Calculated properties

| Formula | Space group | System | Functional | Remark | Result | experiment |
|---|---|---|---|---|---|---|
| SnMgTe2 | P-6m2, no. 187 | pressure: 1 GPa | DFT (LDA) | - | volume per atom 36.3 Å³/atom | - |
| ordered WSe1.75Te0.25 | P3m1, no. 156 | -3% (0001) biaxial strain | GFN1-xTB (tight binding) | - | directionally averaged hole effective mass (harmonic mean) 0.585 m_e; elastic strain energy 22.89 meV/atom; average in-plane normal stress (+ tensile, − compressive) -6.924 GPa | - |
| TiVO4 | I-4m2, no. 119 | starting structure Pmn2_1 | DFT (LDA) | - | D_calc 4.234 g cm⁻³; mean nearest-neighbor separation 1.895 Å; unit-cell parameter a 3.722 Å; unit-cell parameter c 9.220 Å; minimum distance from V to any other atom 1.887 Å | - |
| CrRuCl3Br3 | R3, no. 146 | - | rev-vdW-DF2 | - | total magnetic moment per atom 0.25 Bohr magnetons per atom | - |
| ordered Zr0.5Hf0.5O2 | I-4m2, no. 119 | in the unit cell of ZrTiO4 | DFT (PBE) | without LO-TO splitting | top zone-centre optical mode 720 cm⁻¹ | - |
| ω-Nb | P6/mmm, no. 191 | - | GFN1-xTB (tight binding) | without LO-TO splitting | top zone-centre optical mode 140 cm⁻¹ | - |
| BaFCl | P4/nmm, no. 129 | - | PBEsol+D3(BJ) | - | volume per atom 22.0 Å³/atom | volume = 23.56 Å³/atom (diffraction) |
| zinc-blende CdS | - | - | DFT (LDA) | - | directionally averaged hole effective mass (harmonic mean) 0.277 m_e; frequency of the highest optical mode at Γ in the computed cell 300.8 cm⁻¹ | CdS (wurtzite, zincblende): hole mass = 0.8 m_e (300 K) |
| AgPbAlAs2 | Pmmm, no. 47 | - | PBE+D3(BJ) | - | electronic density of states near the Fermi level (within about 0.2 eV) 0.411 states/eV per atom | - |
| MgSn5O6 | P4mm, no. 99 | - | MS2 | - | computed direct gap Eg,dir 1.381 eV | - |
| Au | - | - | vdW-DF-cx | - | electronic density of states near the Fermi level (within about 0.2 eV) 0.276 states/eV per atom; ⟨vF⟩ 13.77 10⁵ m/s; G_VRH 38.80 GPa; Young's modulus (Voigt–Reuss–Hill average) 109.0 GPa; elastic modulus C11 213.5 GPa; elastic modulus C12 176.8 GPa | shear modulus = 27 GPa, Young's modulus = 80 GPa, C11 = 186 GPa (fcc, single crystal, 298 K), C12 = 164.5 GPa (single crystal) |
| BaSrSnTiO6 | Pmm2, no. 25 | - | DFT (PBEsol) | without LO-TO splitting | top zone-centre optical mode 760 cm⁻¹ | - |
| HfTi2NbN4 | Pmm2, no. 25 | - | MACE-MPA-0 (machine-learned potential) | - | lowest optical phonon frequency at Γ (imaginary shown as negative) 83.65 cm⁻¹ | - |
| VNb3N4 | R-3m, no. 166 | pressure: 4 GPa | DFT (PBE) | - | ΔV/V0 -1.266 % | - |
| SnC7 | Cm, no. 8 | - | rSCAN | doubtful: it includes the strain energy of another functional's geometry | E_form 0.70 eV per atom | - |
| wurtzite InSb | - | - | DFT (PBE) | - | volume per atom 36.5 Å³/atom | InSb (F-43m): volume = 33.85 Å³/atom (diffraction) |
| HfZrTaS6 | - | 2D slab, +3% in-plane biaxial strain | DFT (r2SCAN) | - | electronic density of states near the Fermi level (within about 0.2 eV) 0.395 states/eV per atom | - |
| TaNbCo6 | P4/mmm | +2.4% biaxial strain in the (100) plane | DFT (LDA) | - | volume per atom 11.5 Å³/atom | - |
| SrPbZr2O6 | Pmm2, no. 25 | - | DFT (PBEsol) | doubtful | electron band mass 1.19 m_e | - |
| Li2AuBi | Fm-3m, no. 225 | - | DFT (LDA) | - | electronic density of states near the Fermi level (within about 0.2 eV) 0.295 states/eV per atom; ⟨vF⟩ 10.98 10⁵ m/s | - |
| ordered Hf0.5Zr0.5MoO4 | Pmmm, no. 47 | - | PET-OMat-S (machine-learned potential) | - | volume per atom 10.7 Å³/atom | - |
| Bi2ScAlO6 | P4/mmm, no. 123 | - | HSEsol | - | computed Eg 1.71 eV | - |
| Sr2BiNbO6 | Pmm2, no. 25 | pressure: 8 GPa | SevenNet-0 (machine-learned potential) | - | volume per atom 15.5 Å³/atom | - |
| ordered CuIn0.5Al0.5O2 | P-3m1, no. 164 | in the unit cell of Cu2GaAlO4 | SevenNet-l3i5+D3(BJ) (machine-learned potential) | without LO-TO splitting | top zone-centre optical mode 874 cm⁻¹ | - |